First-principles data

Within PBE, MnRu3Pt2Pd2 (Pmmm) (remark: not the ground state) is found to have a calculated VBM–CBM gap of 0.00 eV.

cubic lanthanum aluminum oxide (Pm-3m) (+1.5% uniaxial strain along [110]) was studied in r2SCAN+D4, where its calculated VBM–CBM gap equals 3.87 eV. In the lab, unstrained LaAlO3 (perovskite) shows a band gap of 5.6 eV (d-state bandgap).

Within HSE03, CsVMo2O8 (P-3m1) (at 2 GPa) is found to have a calculated VBM–CBM gap of 0.00 eV.

PbSiP2 (R3m) (+1.6% biaxial strain in the (0001) plane) was studied in LDA, where its calculated VBM–CBM gap equals 0.23 eV.

GaAlNP (P3m1) (-3% biaxial strain in the (10-10) plane, other dimensions held) was studied in LDA, where its calculated VBM–CBM gap equals 0.00 eV.

Within GW (G0W0@PBEsol), ordered ZnS0.75Se0.25 (P3m1) is found to have a calculated VBM–CBM gap of 2.64 eV.

Within r2SCAN, Pd4AuAgSn4 (Pm) (+4.5% shear strain between [100] and [010]) is found to have a calculated VBM–CBM gap of 0.00 eV.

Within r2SCAN, silicon dioxide (P6_522) is found to have a calculated VBM–CBM gap of 6.37 eV. Measurements on SiO2 (phase not stated) find a band gap of 9.0 eV (300 K).

Within HSE06, lanthanum chromium oxide (Pnma) (spins alternating (010) planes) is found to have a calculated VBM–CBM gap of 3.78 eV. Experimentally, LaCrO3 (Pnma) has a band gap of 3.21 eV (powder).

FePtNi4 (P3m1) (+1% biaxial strain in the (0001) plane) was studied in r2SCAN, where its calculated VBM–CBM gap equals 0.00 eV.

Within HSE06@PBE, ordered Mg0.5Zn0.5O (P3m1) (+0.8% uniaxial strain along [0001]) is found to have a calculated VBM–CBM gap of 3.28 eV. When Mg0.5Zn0.5O (alloy) is measured, the band gap is 4.5 eV (film, metastable solid solution).

Within PBEsol, hexagonal iron germanide is found to have a calculated VBM–CBM gap of 0.00 eV. Experiment gives FeGe (P6/mmm) a band gap of 0 eV (hexagonal kagome (CoSn type), metallic, no gap).